## Cu2Ni [C2/m]
DFT (PBE) results
cell volume per atom: 11.5 A^3/atom

## Ag4Cu4ZnCd3 [Pmm2]
PET-OMAD-S (machine-learned potential) results
cell volume per atom: 16.0 A^3/atom

## Ni2Si [Fm-3m]
MACE-MPA-0 (machine-learned potential) results
cell volume per atom: 12.6 A^3/atom
observed: Ni2Si (P63/mmc): volume = 10.51 Å³/atom (diffraction)

## TaAg2SbO6 [R-3]
DFT (PBE) results
cell volume per atom: 12.3 A^3/atom

## hcp Ni [P63/mmc]
EAM (force field) results
cell volume per atom: 11.0 A^3/atom
observed: Ni (Fm-3m): volume = 10.94 Å³/atom (293 K, diffraction)

## CuCoMn2Sb2 [P-4m2]
DFT (PBEsol) results
cell volume per atom: 16.8 A^3/atom

## NbTaLi2O6 [R3]
PW91 results
cell volume per atom: 11.5 A^3/atom

## HgZnCd3SeTe4 [C222]
r2SCAN meta-GGA results
cell volume per atom: 32.6 A^3/atom

## ordered Ga0.5Al0.5N [P3m1]
SevenNet-l3i5 (machine-learned potential) results
cell volume per atom: 11.2 A^3/atom

## ε-Ag3Sn [Pmmn]
DFT (PBEsol) results
cell volume per atom: 18.2 A^3/atom
observed: volume = 18.49 Å³/atom (diffraction)

## Pt3ZnSO5 [Pm]
SevenNet-0 (machine-learned potential) results
cell volume per atom: 12.9 A^3/atom

## PdTiSi2 [Pmc21]
PET-OMAD-S (machine-learned potential) results
cell volume per atom: 14.5 A^3/atom

## ordered NiGe0.625Si0.375 [Pm]
r2SCAN meta-GGA results
cell volume per atom: 12.8 A^3/atom

## CaMgSi [F-43m]
MACE-MPA-0+D3(BJ) (machine-learned potential) results
cell volume per atom: 23.6 A^3/atom
observed: CaMgSi (Pnma): volume = 22.68 Å³/atom (100 K, diffraction)

## AlGa2As2Sb [P3m1]
DFT (PBE) results
cell volume per atom: 25.8 A^3/atom

## FeMnLa2Si2 [P-4m2]
PET-OMat-S (machine-learned potential) results
cell volume per atom: 20.6 A^3/atom